DFT results

We ran PET-OMat-S (machine-learned potential) on TiNb (Pmmn) and found that its volume is 17.7 Å³ per atom.
We ran PBEsol on WAs (Cmcm) and found that its volume is 15.6 Å³ per atom.
We ran r2SCAN on In5Ga2As2Sb5 (R3m) (at 1 GPa) and found that its volume is 30.9 Å³ per atom.
We ran r2SCAN on Ca5Pb4Al (P4/mmm) and found that its volume is 28.9 Å³ per atom.
When SnHfSSe3 (Pm) is calculated with rev-vdW-DF2, the volume is 25.9 Å³ per atom.
We ran MACE-MPA-0 (machine-learned potential) on NbIrSi (P-62m) and found that its volume is 14.7 Å³ per atom. Measurements on NbIrSi (Pnma) find a volume of 14.76 Å³/atom (diffraction).
We ran MACE-MPA-0 (machine-learned potential) on ordered Mg0.5Zn0.5Sc2Se4 (F-43m) and found that its volume is 24.9 Å³ per atom.
We ran LDA on Cs2TeCl4Br2 (I4/mmm) and found that its volume is 29.9 Å³ per atom.
We ran SevenNet-0 (machine-learned potential) on Ni3Se4 (Fd-3m) and found that its volume is 17.6 Å³ per atom. Measurements on Ni3Se4 (C2/m) find a volume of 16.79 Å³/atom (diffraction).
When Y3AgPd2Si2Ge (Amm2) (+1% uniaxial strain along [100]) is calculated with SevenNet-0 (machine-learned potential), the volume is 19.6 Å³ per atom.
We ran MACE-MPA-0 (machine-learned potential) on Si3GeSn2 (P3m1) and found that its volume is 25.5 Å³ per atom.
We ran r2SCAN on NaMg5 (P6/mmm) and found that its volume is 26.9 Å³ per atom.
When Mn5Pb2Al (I4/mmm) is calculated with PBEsol, the volume is 15.4 Å³ per atom.
We ran HSE06+D3 on triclinic rubrene (C42H28) and found that its volume is 9.6 Å³ per atom. In experiments on it, the volume is 9.95 Å³/atom (123 K, diffraction).
We ran PBEsol on ordered W0.75Mo0.25O3 (I4mm) (-1% biaxial strain in the (110) plane) and found that its volume is 13.8 Å³ per atom.
We ran PET-OMat-S (machine-learned potential) on Cd3HfSe2Br6 (P21/c) and found that its volume is 33.0 Å³ per atom.
When V2Pd3 (I4/mmm) is calculated with MACE-MPA-0 (machine-learned potential), the volume is 14.6 Å³ per atom.
When Zr3Pt2NiGe3 (P3m1) (-1% biaxial strain in the (11-20) plane) is calculated with HSE06, the volume is 18.3 Å³ per atom.
When UCuSb (P63/mmc) is calculated with LDA (remark: doubtful: this method may have relaxed the cell to another structure than the given one), the volume is 18.6 Å³ per atom.
We ran GFN1-xTB (tight binding) on rhombohedral graphite (carbon) (at 4 GPa) and found that its volume is 7.8 Å³ per atom. Measurements on C (R-3m) at ambient pressure find a volume of 8.74 Å³/atom (diffraction).
We ran HSE06 on Au4MnS4 (I-42m) and found that its volume is 21.5 Å³ per atom.
When LiNbO3-type magnesium titanate (R3c) (-2% biaxial strain in the (0001) plane) is calculated with PET-MAD-S 1.6 (machine-learned potential), the volume is 9.9 Å³ per atom. In experiments on unstrained MgTiO3 (R-3), the volume is 10.26 Å³/atom (diffraction).
When SrZn5 (F-43m) is calculated with PET-OMat-S (machine-learned potential), the volume is 19.6 Å³ per atom. When SrZn5 (Pnma) is measured, the volume is 19.59 Å³/atom (diffraction).
We ran PET-OMat-S (machine-learned potential) on CeGa (Pm-3m) and found that its volume is 24.4 Å³ per atom.